V4O2HF7 (space group P1) by DFT (r2SCAN) -> volume 11 Å³/atom
CaO₁₂Sr₃Zr₄ (space group #111) by DFT (r2SCAN) -> volume 14 Å³/atom
F₃Na (space group #166) by vdW-DF2 -> volume 16 Å³/atom
CNbTi₂ (space group #12) by DFT (r2SCAN) -> volume 14 Å³/atom
CdPb₂Se₄Sn (space group #160) by DFT (PBEsol) -> volume 26 Å³/atom
HfO₂ (space group #31) by hybrid DFT (HSE06) -> volume 11 Å³/atom; vs observed: HfO2 (P21/c): volume 11.53 Å³/atom (diffraction)
Hg₃MgS₄ (space group #115) by PET-MAD-S 1.6 (machine-learned potential) -> volume 25 Å³/atom
BaSr₄Zn (space group #123) by DFT (r2SCAN) -> volume 48 Å³/atom
Mo₅TaV₄ (space group #123) by DFT (PBEsol) -> volume 14 Å³/atom
MoPt₅V₄ (space group #123) by DFT (r2SCAN) -> volume 14 Å³/atom
CuIrMg₄ (space group #123) by DFT (r2SCAN) -> volume 17 Å³/atom
GeRuSm (space group #129) by DFT (PBEsol) -> volume 20 Å³/atom; vs observed: GeRuSm (Pnma): volume 19.11 Å³/atom (diffraction)